DFT results

Compound & Symmetry & System & measured & Functional & Remark & Result \\
\hline
Mg2ZnPd & #225 & - & - & PBE & - & crystal density 5.432 g cm⁻³; mean nearest-neighbour distance 2.797 Å; lattice parameter along the a axis 6.459 Å; Zn-site bond length averaged over the 8 nearest neighbours 2.797 Å \\
Fe3CoNi8 & #47 & - & - & PBEsol & - & N(E) within ~0.4 eV of E_F 0.838 states/eV per atom; spin polarization around the Fermi energy -53.96 %; max. atomic spin moment m_s 2.802 μ_B \\
cubic SrTiO3 & Pm-3m & +1% uniaxial strain along [001] & unstrained SrTiO3 (Pm-3m): volume = 11.85 Å³/atom (diffraction) & r2SCAN & - & volume 12.0 Å³/atom \\
ordered Ga0.5Al0.5Sb & #160 & - & - & PBEsol & - & lattice parameter along the a axis 4.344 Å; lattice constant c 21.28 Å; crystal density 4.873 g cm⁻³; mean nearest-neighbour distance 2.655 Å \\
gold (Au) & - & - & bulk modulus = 171 GPa (fcc, 298 K, from elastic constants) & LDA & - & bulk modulus B_0 178 GPa \\
FePt2Ni & #123 & [100]–[001] shear strain: +2.25% & - & optB86b-vdW & - & magnetic moment 1.16 μB/atom \\
LiPdGa2 & Fm-3m & at 15 GPa & LiPdGa2 (Fm-3m) at ambient pressure: volume = 13.87 Å³/atom (diffraction) & PET-OMat-S (machine-learned potential) & - & volume 12.9 Å³/atom \\
antifluorite potassium hexabromoplatinate(IV) & - & - & - & GLLB-SC & doubtful & harmonic mean of the directional hole effective masses 1.368 m₀ \\
SnSi5C6 & #156 & - & - & PBEsol & - & average electron effective mass 0.44 m₀ \\
ordered LiTa0.5Nb0.5Se3 & #146 & - & - & GW (G0W0 from PBE) & - & theoretical direct gap E_g,dir 0.850 eV \\
zinc-blende silicon carbide & - & - & formation enthalpy = -62.7 kJ/mol (3C, 298 K) & AM05 & - & ΔE_f -0.26 eV/atom \\
SnPt2Se3S3 & - & two-dimensional (2D) nanosheet & - & r2SCAN+D3(BJ) & - & theoretical direct gap E_g,dir 1.119 eV \\
2H-ScCuO2 & #194 & - & volume = 12.79 Å³/atom (250 K, diffraction) & rigid-ion Morse (force field) & - & volume 12.7 Å³/atom \\
ordered Si0.5Sn0.5 & #186 & - & - & WC & doubtful: the gap is so narrow that the bands may be crossed or inverted & theoretical direct gap E_g,dir 0.120 eV \\
VMoN2 & #156 & - & - & PET-OMat-S (machine-learned potential) & - & volume 9.4 Å³/atom \\
cuprite (cuprous oxide) & - & - & band gap = 2.1 eV (direct) & LDA & - & theoretical energy gap 0.69 eV \\